Computed values

Q: What does MACE-MPA-0 (machine-learned potential) give for NiAs-type SnIr (under an applied pressure of 12 GPa)?
A: The average volume per atom is 18.8 Å³/atom.
Experimentally, SnIr (P63/mmc) at ambient pressure has a volume of 19.05 Å³/atom (diffraction).

Task: estimate the PBE0 result for orthorhombic ordered Ga$_{0.5}$Al$_{0.5}$P$_{0.625}$As$_{0.375}$ (Pmm2) (under an applied pressure of 2 GPa).
Answer: calculated minimum direct band gap 2.798 eV and median energy of optical transitions 5.980 eV

Q: What does PET-MAD-S 1.6 (machine-learned potential) give for Sr2Zn3Ge5 (P-4m2)?
A: The ΔE$_f$ is -0.28 eV/atom.

Task: estimate the GGA-PBEsol result for CaNiO2 (P4/mmm).
Answer: D(E) averaged from about 0.2 eV below to about 0.2 eV above E$_F$ 0.598 states/eV per atom and spin polarization near the Fermi level -51.28 %

Q: What does GGA-PBEsol give for LiAuZn2Ge (I4mm)?
A: The ΔE$_f$ is -0.17 eV/atom.

Task: estimate the GGA-PBEsol result for hexagonal InIr$_2$Y (P6$_3$/mmc) (+3% axial strain in the [1-100] direction).
Answer: average volume per atom 19.3 Å³/atom

Q: What does GGA-PBEsol give for orthorhombic IrCuMo$_4$WTa (Pmm2) (biaxially strained by +1% in the (010) plane)?
A: The strain energy is 5.113 meV atom⁻¹ and the avg. in-plane stress (+ = tension) is 5.326 GPa.

Q: What does HSE06+D3 give for trigonal SnIn$_2$MgO$_6$ (P-3m1) (cell parameters taken from MgGa$_2$SnO$_6$)?
A: The calculated minimum direct band gap is 2.350 eV and the median energy of optical transitions is 10.54 eV.

Task: estimate the SevenNet-0 (machine-learned potential) result for tetragonal In$_3$ZnPt$_4$Y$_2$ (P-4m2).
Answer: ΔE$_f$ -0.72 eV/atom

Q: What does r²SCAN give for tetragonal Pt$_3$Fe$_5$ (I-4m2) (under an applied pressure of 1.5 GPa)?
A: The D(E) averaged from about 0.2 eV below to about 0.2 eV above E$_F$ is 0.717 states/eV per atom, the spin polarization near the Fermi level is -69.72 % and the max. atomic spin moment m$_s$ is 3.152 Bohr magnetons.

Q: What does SevenNet-l3i5 (machine-learned potential) give for triclinic CuSiF$_6$ (cupric hexafluorosilicate) (P-1)?
A: The modulus of rigidity (Hill average) is 27.63 GPa, the modulus of elasticity (Hill average) is 66.84 GPa, the Poisson's ratio from the Hill-averaged bulk and shear moduli is 0.209, the longitudinal acoustic velocity (polycrystalline average) is 4.483 km s⁻¹, the transverse elastic wave velocity in the polycrystal is 2.718 km s⁻¹ and the Debye temperature from elastic constants is 397.2 K.

Q: What does r²SCAN give for TaPd2Cu (I4/mmm)?
A: The D(E) averaged from about 0.2 eV below to about 0.2 eV above E$_F$ is 0.490 states/eV per atom, the Fermi-surface average of v$_F$ is 2.735 10⁵ m/s, the modulus of rigidity (Hill average) is 75.66 GPa, the modulus of elasticity (Hill average) is 203.5 GPa, the stiffness matrix element C11 is 262.2 GPa and the stiffness matrix element C12 is 210.8 GPa.